Calculated properties

We ran AM05 on Ba2FeNbO6 (P4/mmm) (biaxially strained by +1.6% in the (110) plane) and found that its N(E) within ~0.2 eV of E_F is 0.251 states/eV per atom, its spin polarization P close to the Fermi level is -46.99 % and its maximum site-projected spin moment is 3.425 Bohr magnetons. We ran DFT-LDA on hcp Ta (P63/mmc) and found that its N(E) within ~0.2 eV of E_F is 1.185 states/eV per atom and its average Fermi velocity is 5.471 10⁵ m/s. When Ga2TeSe (Cm) ([100]–[010] shear strain: +1.5%) is calculated with DFT-LDA, the N(E) within ~0.2 eV of E_F is 0.018 states/eV per atom, the energy relative to the unstrained structure is 0.443 meV/atom and the τ is 0.360 GPa. When NbW2Mo (Pmmm) is calculated with LAK, the N(E) within ~0.2 eV of E_F is 0.377 states/eV per atom and the average Fermi velocity is 7.919 10⁵ m/s. When a two-dimensional crystal of NbMoS4 is calculated with DFT (PBEsol), the N(E) within ~0.2 eV of E_F is 0.487 states/eV per atom. When CoV2RuO6 (R3) (biaxially strained by -1% in the (0001) plane) is calculated with r2SCAN meta-GGA (remark: doubtful), the N(E) within ~0.2 eV of E_F is 0.411 states/eV per atom, the spin polarization P close to the Fermi level is 99.97 %, the maximum site-projected spin moment is 2.527 Bohr magnetons, the energy relative to the unstrained structure is 1.354 meV/atom and the average in-plane stress (σ_xx + σ_yy)/2 (tensile > 0) is -2.272 GPa. When AgInSi (I4mm) is calculated with PW91, the N(E) within ~0.2 eV of E_F is 0.443 states/eV per atom and the average Fermi velocity is 9.677 10⁵ m/s. We ran r2SCAN meta-GGA on CoTi (P-3m1) (using the CoAl cell parameters) and found that its N(E) within ~0.2 eV of E_F is 1.161 states/eV per atom, its spin polarization P close to the Fermi level is -52.33 % and its maximum site-projected spin moment is 1.990 Bohr magnetons. When BaAl4 (I4/mmm) (+4.5% biaxial strain in the (001) plane) is calculated with r2SCAN meta-GGA, the N(E) within ~0.2 eV of E_F is 0.303 states/eV per atom, the energy relative to the unstrained structure is 27.56 meV/atom and the average in-plane stress (σ_xx + σ_yy)/2 (tensile > 0) is 3.763 GPa. We ran MS2 on ScNbSb2Cl2 (P-6m2) and found that its N(E) within ~0.2 eV of E_F is 0.728 states/eV per atom. We ran DFT (PBEsol) on Fe2SeS (P-6m2) (using the Ti2SeS cell parameters) and found that its N(E) within ~0.2 eV of E_F is 1.155 states/eV per atom, its average Fermi velocity is 2.284 10⁵ m/s, its spin polarization P close to the Fermi level is -22.33 % and its maximum site-projected spin moment is 2.722 Bohr magnetons. We ran DFT (PBEsol) on FeB-type YPt (Pnma) (uniaxially strained by +2.4% along [001], zero transverse strain) and found that its N(E) within ~0.2 eV of E_F is 0.603 states/eV per atom, its energy relative to the unstrained structure is 6.125 meV/atom and its uniaxial stress (tension positive) is 3.829 GPa. We ran DFT-LDA on TaW2 (Fmmm) (biaxially strained by +0.75% in the (001) plane) and found that its N(E) within ~0.2 eV of E_F is 0.435 states/eV per atom, its average Fermi velocity is 8.092 10⁵ m/s, its energy relative to the unstrained structure is 2.399 meV/atom and its average in-plane stress (σ_xx + σ_yy)/2 (tensile > 0) is 3.180 GPa. When MgHg2N2 (I4/mcm) is calculated with r2SCAN meta-GGA, the N(E) within ~0.2 eV of E_F is 0.632 states/eV per atom. When Pt2Ni2GeSi3 (Pm) (biaxially strained by +1.6% in the (100) plane) is calculated with SCAN, the N(E) within ~0.2 eV of E_F is 0.353 states/eV per atom. When NbSF2 (P4/mmm) ((001) biaxial strain, ε_∥ = -4.5%, ε_⊥ = 0) is calculated with DFT (PBEsol), the N(E) within ~0.2 eV of E_F is 0.375 states/eV per atom, the average Fermi velocity is 5.881 10⁵ m/s, the energy relative to the unstrained structure is 81.66 meV/atom and the average in-plane stress (σ_xx + σ_yy)/2 (tensile > 0) is -16.81 GPa. When NdAlGe (I4_1md) is calculated with DFT-LDA, the N(E) within ~0.2 eV of E_F is 4.061 states/eV per atom, the spin polarization P close to the Fermi level is 91.84 % and the maximum site-projected spin moment is 3.081 Bohr magnetons. Experiment gives it an ordered moment of 3.03 μB (tetragonal LaPtSi type, for Nd, 1.5 K, single crystal neutron diffraction). We ran DFT-LDA on AgCuAuSn (F-43m) and found that its N(E) within ~0.2 eV of E_F is 0.228 states/eV per atom and its average Fermi velocity is 10.84 10⁵ m/s. We ran DFT (PBEsol) on TaW2MoN4 (P3m1) and found that its N(E) within ~0.2 eV of E_F is 0.710 states/eV per atom. When NbMoO5 (I4mm) is calculated with revPBE, the N(E) within ~0.2 eV of E_F is 0.293 states/eV per atom. When RuCo3GeSi3 (R3) (biaxially strained by -0.75% in the (0001) plane) is calculated with DFT (PBEsol), the N(E) within ~0.2 eV of E_F is 0.602 states/eV per atom, the spin polarization P close to the Fermi level is -35.91 %, the maximum site-projected spin moment is 0.280 Bohr magnetons and the energy relative to the unstrained structure is 1.456 meV/atom. We ran DFT (PBE) on TiTaGe4 (F222) (biaxially strained by +0.5% in the (100) plane) and found that its N(E) within ~0.2 eV of E_F is 0.351 states/eV per atom, its energy relative to the unstrained structure is 0.684 meV/atom and its average in-plane stress (σ_xx + σ_yy)/2 (tensile > 0) is 1.475 GPa. We ran DFT (PBE) on La2RuAlO6 (I4/m) (biaxially strained by +1.5% in the (001) plane) and found that its N(E) within ~0.2 eV of E_F is 0.397 states/eV per atom, its spin polarization P close to the Fermi level is -90.47 % and its maximum site-projected spin moment is 0.541 Bohr magnetons. We ran optB88-vdW on Hf3CN2 (P-3m1) ([0001] axis strained uniaxially by -1%) and found that its N(E) within ~0.2 eV of E_F is 0.257 states/eV per atom. We ran r2SCAN+rVV10 on WN (P6_3mc) (using the NbN cell parameters) and found that its N(E) within ~0.2 eV of E_F is 0.777 states/eV per atom and its average Fermi velocity is 3.731 10⁵ m/s. When cubic perovskite SrNbO3 (Pm-3m) is calculated with vdW-DF-cx, the N(E) within ~0.2 eV of E_F is 0.245 states/eV per atom. We ran DFT (PBE) on LaRh3B (Pm-3m) ([001] axis strained uniaxially by +0.75%) and found that its N(E) within ~0.2 eV of E_F is 0.720 states/eV per atom. When HfMoN2 (P-3m1) (biaxially strained by +1.6% in the (10-10) plane) is calculated with DFT (PBE) (remark: doubtful: the k-mesh, or the interpolation on it, may be too coarse), the N(E) within ~0.2 eV of E_F is 0.277 states/eV per atom and the average Fermi velocity is 3.299 10⁵ m/s. We ran DFT (PBEsol) on Fe2PtNi5 (P4/mmm) (uniaxially strained by +1% along [001], zero transverse strain) and found that its N(E) within ~0.2 eV of E_F is 0.808 states/eV per atom, its spin polarization P close to the Fermi level is -60.00 %, its maximum site-projected spin moment is 2.928 Bohr magnetons, its energy relative to the unstrained structure is 0.983 meV/atom and its uniaxial stress (tension positive) is 3.070 GPa. When HfZrTiN3 (Imm2) (+1.6% biaxial strain in the (001) plane) is calculated with DFT-LDA, the N(E) within ~0.2 eV of E_F is 0.400 states/eV per atom. We ran r2SCAN meta-GGA on TiSSe (P3m1) and found that its N(E) within ~0.2 eV of E_F is 0.182 states/eV per atom and its average Fermi velocity is 3.588 10⁵ m/s. When fcc Cd is calculated with vdW-DF-cx, the N(E) within ~0.2 eV of E_F is 0.353 states/eV per atom.